DFT results

compound; space group; case; functional; result; expt.
cubic perovskite BaMoO3; Pm-3m; -; DFT-PBEsol; ΔE_f -2.49 eV/atom; formation enthalpy = -1228 kJ/mol (cubic perovskite, powder, 298.15 K, oxygen bomb calorimetry)
rhombohedral Mg4CdSeTe4; R-3m; -; DFT (r2SCAN); average volume per atom 25.5 A^3/atom; -
monoclinic Ba3CdF8 (barium cadmium fluoride); Pm; uniaxial ε_[100] = +2.4%, ε_⊥ = 0; HSE06@PBE; calculated smallest direct gap 6.938 eV; -
rhombohedral LiSbSe2; R-3m; -; DFT-PBEsol; ΔE_f -0.64 eV/atom; -
hexagonal intermetallic Zn7Mg; P-6m2; -; DFT-PBE; average volume per atom 15.0 A^3/atom; -
tetragonal HfZrN2 (hafnium zirconium nitride); P4/mmm; -; DFT-PBE; "elastic stiffness constant C13 103.1 GPa; elastic stiffness constant C33 570.3 GPa; elastic stiffness constant C44 118.2 GPa; ν (Hill average) 0.249; longitudinal sound velocity v_l (polycrystalline) 6.725 km/s; aggregate shear-wave velocity V_S 3.886 km/s"; -
trigonal Cd4S3Se; P3m1; -; DFT-PBEsol; average volume per atom 25.6 A^3/atom; -
orthorhombic TaNbP2 (tantalum niobium phosphide); Imm2; uniaxial [100] strain of -1%; DFT-PBEsol; average volume per atom 15.5 A^3/atom; -
rhombohedral PbBaF2Cl2; R-3m; lattice parameters set to BaCaF2Cl2 values; DFT-PBE; calculated smallest direct gap 2.933 eV; -
monoclinic TaSnSe4 (tantalum tin selenide); P2/m; uniaxial [001] strain of +3%; PBE+D3(BJ); "distance from selenium to the furthest atom in its first coordination sphere 2.845 Å; average Poisson strain -0.930 %"; -
trigonal MoWSi2C4; P3m1; P3m1 ordered phase, 10% dissimilar pairs; DFT-PBEsol; "density of states N(E) averaged over approximately E_F ± 0.4 eV 0.375 states/eV per atom; ΔE relative to the P3m1 ordered structure (20% unlike pairs) 15.30 meV per atom"; -
orthorhombic VTa2NbO8 (vanadium tantalum niobium oxide); Cmmm; (010) in-plane biaxial strain of -3%; CHGNet 0.3.0 (machine-learned potential); "strain energy 30.15 meV per atom; mean in-plane stress σ_∥ (positive = tensile) -14.71 GPa"; -